Simulation summary

LaGa3(BO3)4 (space group R32) (at 300 K) was studied in r²SCAN, where its lattice thermal conductivity along the a axis equals 5.3 W/(m K), its phonon thermal conductivity along b equals 5.3 W/(m K) and its c-axis lattice thermal conductivity equals 5.6 W/(m K).
Ni$_2$MgAsO$_6$ (space group #1) was studied in r²SCAN+U, where its Mg-projected mean phonon frequency equals 322 cm-1, its Ni-projected mean phonon frequency equals 270 cm-1, its As-projected mean phonon frequency equals 303 cm-1 and its O-projected mean phonon frequency equals 490 cm-1.
Within r²SCAN with spin–orbit coupling, n-type conduction in cubic spinel zinc indium sulfide is found to have a Seebeck coefficient S at T = 300 K and doping concentration 1e+18 cm⁻³ of -255 μV K⁻¹, a Seebeck coefficient S at T = 300 K and doping concentration 1e+19 cm⁻³ of -95 μV K⁻¹ and a Seebeck coefficient S at T = 300 K and doping concentration 1e+20 cm⁻³ of -82 μV K⁻¹.
Within HSE06 with spin–orbit coupling, BaCaZnP2 (space group Cmc21) is found to have an undoped Seebeck coefficient at 600 K of -268 μV K⁻¹ and an undoped Seebeck coefficient at 900 K of -184 μV K⁻¹.
TiHf$_3$Ba$_4$O$_{12}$ (space group #38) was studied in r²SCAN, where its theoretical band gap with SOC equals 3.37 eV.
NH$_4$FePO$_4$·H$_2$O (space group #7) was studied in r²SCAN+U+rVV10 (remark: without LO-TO splitting), where its maximum zone-center phonon frequency (no LO-TO splitting) equals 3545 cm-1.
InScY$_2$S$_6$ (space group #146) was studied in r²SCAN, where its powder d$_{eff}$ equals 7.88 pm/V, its maximum SHG coefficient d for parallel pump and harmonic polarizations equals 11.3 pm/V and its nonlinear optical Miller delta δ$_M$ equals 0.046 pm/V.
Within r²SCAN+U, BaMnCO$_3$F$_2$ (space group #176) is found to have a specific heat capacity at constant volume c$_V$ (T = 298 K) of 0.511 J/g·K.
silver plumbite (space group #15) was studied in r²SCAN, where its atomic volume equals 17.7 Å^3/atom. In experiments on it, the volume is 17.30 Å³/atom (diffraction).
Within r²SCAN, BeZnSe$_2$ (space group #115) is found to have a largest thickness-shear coupling k² of 0.3 %, a maximum clamped-film piezoelectric constant e$_{31}$,f of 0.11 C/m² and a maximum piezoelectric energy-harvesting figure of merit (FOM) of 0.16 GPa.
AgNi2VS4 (space group P-42m) (at 600 K) was studied in r²SCAN, where its median free path ℓ of the phonons that carry heat equals 15 nm, its v$_{median}$ of heat-carrying phonons equals 2.0 km s⁻¹ and its median lifetime of heat-carrying phonons equals 6.7 ps.
Within r²SCAN with spin–orbit coupling, mobile holes (h⁺) in Rb$_2$OHBr (space group #11) (remark: The holes are so heavy that they may hop rather than move in bands, which the calculation assumes) is found to have a Seebeck coefficient S at T = 600 K and doping concentration 1e+18 cm⁻³ of 888 μV K⁻¹, a Seebeck coefficient S at T = 600 K and doping concentration 1e+19 cm⁻³ of 690 μV K⁻¹, a Seebeck coefficient S at T = 600 K and doping concentration 1e+20 cm⁻³ of 491 μV K⁻¹ and a Seebeck coefficient S at T = 600 K and doping concentration 1e+21 cm⁻³ of 292 μV K⁻¹.
Electrons in CaBi2Ta2O9 (space group Cmc21) was studied in HSE06 with spin–orbit coupling, where its Seebeck coefficient S at T = 300 K and doping concentration 1e+18 cm⁻³ equals -523 μV K⁻¹, its Seebeck coefficient S at T = 300 K and doping concentration 1e+19 cm⁻³ equals -326 μV K⁻¹, its Seebeck coefficient S at T = 300 K and doping concentration 1e+20 cm⁻³ equals -140 μV K⁻¹ and its Seebeck coefficient S at T = 300 K and doping concentration 1e+21 cm⁻³ equals -45 μV K⁻¹.
Holes in Ca3Sn2O7 (space group Cmc21) was studied in r²SCAN with spin–orbit coupling (remark: The holes are so heavy that they may hop rather than move in bands, which the calculation assumes), where its Seebeck coefficient S at T = 900 K and doping concentration 1e+18 cm⁻³ equals 891 μV K⁻¹, its Seebeck coefficient S at T = 900 K and doping concentration 1e+19 cm⁻³ equals 692 μV K⁻¹, its Seebeck coefficient S at T = 900 K and doping concentration 1e+20 cm⁻³ equals 494 μV K⁻¹ and its Seebeck coefficient S at T = 900 K and doping concentration 1e+21 cm⁻³ equals 296 μV K⁻¹.
rubidium tetracyanoborate (space group #88) was studied in r²SCAN (remark: The slope is steeper than 3 meV/K, far beyond any that we have tested, so it's doubtful), where its RMS displacement per Cartesian direction of Rb atoms at 0 K equals 5.9 pm and its RMS displacement per Cartesian direction of Rb atoms at 300 K equals 17.6 pm.
Within HSE06 with spin–orbit coupling, mobile holes (h⁺) in La$_2$SrS$_2$F$_4$ (space group #139) is found to have a Seebeck coefficient S at T = 900 K and doping concentration 1e+18 cm⁻³ of 701 μV K⁻¹, a Seebeck coefficient S at T = 900 K and doping concentration 1e+19 cm⁻³ of 503 μV K⁻¹, a Seebeck coefficient S at T = 900 K and doping concentration 1e+20 cm⁻³ of 310 μV K⁻¹ and a Seebeck coefficient S at T = 900 K and doping concentration 1e+21 cm⁻³ of 153 μV K⁻¹.